Simulation summary

Experimentally, Ce1 In3 (Pm-3m) has an ordered moment of 0.48 μB (for Ce, neutron diffraction). BEEF-vdW predicts that Ce1 In3 (Pm-3m, cubic) has a spin moment per Ce atom of 1.01 μB.

DFT-HSE06 gives Na6 O1 S8 Si3 (P21/c, monoclinic) an atomic volume of 22.4 Å³ per atom.

In the lab, TiS2 (P-3m1) shows a volume of 19.14 Å³/atom (diffraction). revTPSS predicts that 1T-titanium disulfide has an atomic volume of 19.7 Å³ per atom.

revTPSS gives uranium trisilicide (Pm-3m, cubic) a magnetic moment of 0.00 Bohr magnetons per atom.

In experiments on B1 In2 O12 P3 (P63/m), a = 8.17, c = 7.737 Å (293 K, diffraction). B3LYP gives B1 In2 O12 P3 (P63/m, hexagonal) a lattice parameter a of 8.329 Å and a lattice parameter c of 7.873 Å.

In the lab, RuSb2 (Pnnm) shows a volume of 21.05 Å³/atom (diffraction). DFT-r2SCAN predicts that marcasite-type ruthenium diantimonide has an atomic volume of 21.5 Å³ per atom.

In the lab, EuF2 (Fm-3m) shows a shear modulus of 30.81 GPa (fluorite, 300 K, Hill average, ultrasonic pulse), a Poisson's ratio of 0.294 (fluorite, 300 K, Hill average, ultrasonic pulse), a C11 of 107.4 GPa (fluorite, single crystal, 300 K, ultrasonic) and a C12 of 50.1 GPa (fluorite, single crystal, 77 K, ultrasonic). revPBE+D3 gives EuF2 (Fm-3m) an isotropic shear modulus of 28.1 GPa, an isotropic Young's modulus of 73.2 GPa, an isotropic Poisson's ratio of 0.305, an elastic modulus C11 of 107 GPa, an elastic modulus C12 of 40.3 GPa and an elastic modulus C13 of 40.3 GPa.

Measurements on Ge (Fd-3m) find a = 5.658 Å (diamond, 298 K). DFT-HSE06 predicts that germanium has a lattice parameter a of 5.682 Å.

DFT-HSE06 predicts that calcium tetraborate (P21/c, monoclinic) has a lattice parameter a of 7.869 Å, a length of lattice vector b of 9.866 Å, a lattice parameter c of 14.434 Å and a ∠(a, c) of 120.90 deg.

revPBE+D3 predicts that O20 P5 Rb3 Ti3 (Pca21, orthorhombic) has an atomic volume of 14.1 Å³ per atom.

When BeI2 (I41/acd) is measured, the volume is 33.01 Å³/atom (diffraction). BEEF-vdW gives β-beryllium iodide an atomic volume of 37.3 Å³ per atom.

Experimentally, Fe3Ga (Fm-3m) has a = 5.812 Å. DFT-r2SCAN predicts that D03 Fe3Ga (Fm-3m, cubic) has a lattice parameter a of 5.794 Å.

vdW-DF3-opt2 predicts that inverse spinel iron(II,III) oxide (remark: the same as without the splitting, since it is a metal in vdW-DF3-opt2) has a highest zone-center phonon frequency with LO-TO splitting of 616 cm⁻¹.

vdW-DF3-opt2 predicts that beryllium hexaaluminate (P21/c, monoclinic) has an atomic volume of 8.8 Å³ per atom.

In experiments on Si (Fd-3m), the band gap is 1.1 eV (bulk). HISS gives silicon (r2SCAN-optimized structure) a calculated band gap Eg of 1.42 eV.

In experiments on Er3Al5O12 (Ia-3d), the Debye temperature is 630 K. rev-vdW-DF2 gives erbium aluminum garnet (Er3Al5O12) a longitudinal sound speed of 7.17 km/s, a shear-wave speed of 4.13 km/s and a T_Debye of 619 K.